{"compound": "AlCuPt₂", "space_group": "P4/mmm", "system": "+2.4% [001] uniaxial strain", "method": "MACE-MPA-0 (machine-learned potential)", "average volume per atom [Å^3/atom]": 14.2}
{"compound": "Ge₇HoNi₃", "space_group": "R3̄c", "method": "DFT-PBE", "average volume per atom [Å^3/atom]": 16.2}
{"compound": "Be₂CdGe₂", "space_group": "P4/nmm", "method": "DFT-PBE", "average volume per atom [Å^3/atom]": 15.9}
{"compound": "ClI₅Rb₂Zr", "space_group": "I4mm", "system": "under 2 GPa pressure", "method": "DFT-PBE", "average volume per atom [Å^3/atom]": 38.1}
{"compound": "WMo2CrN4", "space_group": "P3m1", "system": "-1% biaxial strain in the (0001) plane", "method": "DFT-PBE", "remark": "doubtful", "average volume per atom [Å^3/atom]": 9.6}
{"compound": "Al₅As₂InP₄", "space_group": "Cm", "method": "DFT (LDA)", "average volume per atom [Å^3/atom]": 21.5}
{"compound": "SnSiO4", "space_group": "F-43m", "method": "DFT (r2SCAN)", "average volume per atom [Å^3/atom]": 22.2}
{"compound": "CsI₆RbSn", "space_group": "I4̄m2", "method": "MACE-MPA-0 (machine-learned potential)", "remark": "doubtful", "average volume per atom [Å^3/atom]": 47.3}
{"compound": "ferroelectric LiTaO3", "space_group": "R3c", "system": "+2.4% biaxial strain in the (11-20) plane", "method": "DFT-PBEsol", "average volume per atom [Å^3/atom]": 10.8, "experiment": "unstrained LiTaO3 (R3c): volume 10.57 Å³/atom (293 K, diffraction)"}
{"compound": "ZrTi3O8", "space_group": "P1", "system": "-0.5% biaxial strain in the (001) plane", "method": "rigid-ion Morse (force field)", "remark": "doubtful", "average volume per atom [Å^3/atom]": 12.1}
{"compound": "MnFeGa2F10", "space_group": "C2/m", "system": "-1.5% biaxial strain in the (001) plane", "method": "DFT-PBE", "average volume per atom [Å^3/atom]": 13.3}
{"compound": "PtRu₉", "space_group": "P6̄m2", "method": "DFT (r2SCAN)", "average volume per atom [Å^3/atom]": 13.7}
{"compound": "AlAs₃Ga₂", "space_group": "P3m1", "method": "GFN1-xTB (tight binding)", "average volume per atom [Å^3/atom]": 23.2}
{"compound": "CoFe", "space_group": "Pm3̄m", "system": "-1% [111] uniaxial strain", "method": "rSCAN", "average volume per atom [Å^3/atom]": 11.3, "experiment": "unstrained CoFe (Pm-3m): volume 11.66 Å³/atom (diffraction)"}
{"compound": "InSe₂Ta", "space_group": "P6̄m2", "method": "PET-OMAD-S (machine-learned potential)", "average volume per atom [Å^3/atom]": 22.9}
{"compound": "Ca2ZnGe3H2", "space_group": "Pm", "system": "-0.8% biaxial strain in the (100) plane", "method": "DFT-PBEsol", "average volume per atom [Å^3/atom]": 17.3}
{"compound": "MoSeTe", "space_group": "P6̄m2", "system": "biaxially strained by -1% in the (0001) plane", "method": "rev-vdW-DF2", "average volume per atom [Å^3/atom]": 22.5}
{"compound": "Cs2RbCr2F9", "space_group": "P63/mmc", "method": "PBE+U", "average volume per atom [Å^3/atom]": 19.0}
{"compound": "MoRe", "space_group": "P3m1", "system": "under 16 GPa pressure", "method": "DFT-PBE", "average volume per atom [Å^3/atom]": 14.7}
{"compound": "Hg₃Ni₄Sn₃", "space_group": "P2/m", "method": "PET-OMat-S (machine-learned potential)", "average volume per atom [Å^3/atom]": 18.3}
{"compound": "Sr3ZrTi2O9", "space_group": "Cmmm", "system": "-2.25% biaxial strain in the (001) plane", "method": "rigid-ion Morse (force field)", "average volume per atom [Å^3/atom]": 12.5}
{"compound": "Ni2AuSn", "space_group": "Cmcm", "system": "-1.2% biaxial strain in the (001) plane", "method": "DFT-PBEsol", "average volume per atom [Å^3/atom]": 14.1}
{"compound": "NbO₆Sr₂Ti", "space_group": "P4/mmm", "method": "DFT-PBE", "average volume per atom [Å^3/atom]": 12.9}
{"compound": "Fe6Co", "space_group": "C2/m", "system": "+1.6% biaxial strain in the (001) plane", "method": "DFT-PBE", "average volume per atom [Å^3/atom]": 11.8}
{"compound": "Se₂Zr", "space_group": "P4₂/nmc", "method": "SevenNet-l3i5 (machine-learned potential)", "average volume per atom [Å^3/atom]": 24.4}
{"compound": "N₇Nb₂Ta₂Ti₃", "space_group": "R3m", "system": "under 6 GPa pressure", "method": "rSCAN", "average volume per atom [Å^3/atom]": 10.0}
{"compound": "Li4Cl3Br", "space_group": "C2/m", "system": "+2.4% biaxial strain in the (010) plane", "method": "PET-OMat-S+D3(BJ) (machine-learned potential)", "average volume per atom [Å^3/atom]": 17.4}
{"compound": "HgZnSSe", "space_group": "R3m", "system": "+2% biaxial strain in the (0001) plane", "method": "DFT-PBE", "average volume per atom [Å^3/atom]": 25.7}
{"compound": "HfZrO4", "space_group": "P-4m2", "method": "PET-OMAD-S (machine-learned potential)", "average volume per atom [Å^3/atom]": 11.0}
{"compound": "CdZn3O4", "space_group": "P-43m", "method": "DFT (LDA)", "average volume per atom [Å^3/atom]": 12.4}
{"compound": "ReSTe", "space_group": "F4̄3m", "method": "PET-MAD-S 1.6 (machine-learned potential)", "average volume per atom [Å^3/atom]": 21.3, "experiment": "volume 21.19 Å³/atom (diffraction)"}
{"compound": "HfO₁₀Sc₄Zr", "space_group": "Amm2", "method": "MACE-MPA-0+D3(BJ) (machine-learned potential)", "average volume per atom [Å^3/atom]": 13.6}